Computed values

According to DFT-HSE06, Mg2CdHg4S7 (space group R3m) (remark: without LO-TO splitting) has a highest zone-center phonon frequency of 384 cm-1.
According to SevenNet-l3i5 (machine-learned potential), CaHgSe2 (space group R-3m) (remark: without LO-TO splitting) has a highest zone-center phonon frequency of 161 cm-1.
At the DFT-r2SCAN level, Y2ScNa3O6 (space group C2/m) (remark: without LO-TO splitting) shows a highest zone-center phonon frequency of 514 cm-1.
At the HISS level, Pb2SeTe (space group Pmm2) (uniaxial strain ∥ [010]: +0.8%) (remark: without LO-TO splitting) shows a highest zone-center phonon frequency of 98 cm-1.
According to DFT-PBEsol, BaTiAs2O8 (space group P-3) (remark: without LO-TO splitting) has a highest zone-center phonon frequency of 915 cm-1.
According to PET-OMAD-S (machine-learned potential), InAl2GaAs2Sb2 (space group Pm) (+0.75% isotropic strain within the (010) plane) (remark: without LO-TO splitting) has a highest zone-center phonon frequency of 337 cm-1.
According to DFT-PBEsol, GaAl3PSb3 (space group Cm) (remark: without LO-TO splitting) has a highest zone-center phonon frequency of 403 cm-1.
According to DFT-r2SCAN, ReB2 (space group R-3m) (-1.6% isotropic strain within the (10-10) plane) (remark: without LO-TO splitting) has a highest zone-center phonon frequency of 909 cm-1.
According to DFT-PBEsol, InAl3P3As (space group Pm) (remark: without LO-TO splitting) has a highest zone-center phonon frequency of 434 cm-1.
At the DFT-PBEsol level, CaMnF6 (space group R-3) (uniaxial strain ∥ [0001]: -3%) (remark: without LO-TO splitting) shows a highest zone-center phonon frequency of 631 cm-1.
At the DFT-HSE06 level, SrAuCuSi2 (space group I-4m2) (remark: without LO-TO splitting) shows a highest zone-center phonon frequency of 368 cm-1.
According to DFT (LDA), BiTeBr (space group P2_1/m) (remark: without LO-TO splitting) has a highest zone-center phonon frequency of 159 cm-1. In experiments on BiTeBr (ambient-pressure layered phase, BiTeI type, P3m1), the highest zone-centre phonon is 152 cm⁻¹ (single crystal, 300 K, Raman spectroscopy).
At the SOGGA11 level, Nb2O5 (space group C2/m) (remark: doubtful: it relaxed to a cell whose proportions differ from the given one's by over 8%; without LO-TO splitting) shows a highest zone-center phonon frequency of 943 cm-1. Measurements on it find a highest zone-centre phonon of 995 cm⁻¹ (N, 298 K).
According to HISS, VW2 (space group I4/mmm) (remark: without LO-TO splitting) has a highest zone-center phonon frequency of 338 cm-1.
According to SevenNet-0 (machine-learned potential), MgZnS2 (space group R-3m) (remark: without LO-TO splitting) has a highest zone-center phonon frequency of 458 cm-1.
According to MACE-MPA-0+D3(BJ) (machine-learned potential), ThSe2Cl2 (space group C2/m) (-3% isotropic strain within the (001) plane) (remark: without LO-TO splitting) has a highest zone-center phonon frequency of 264 cm-1.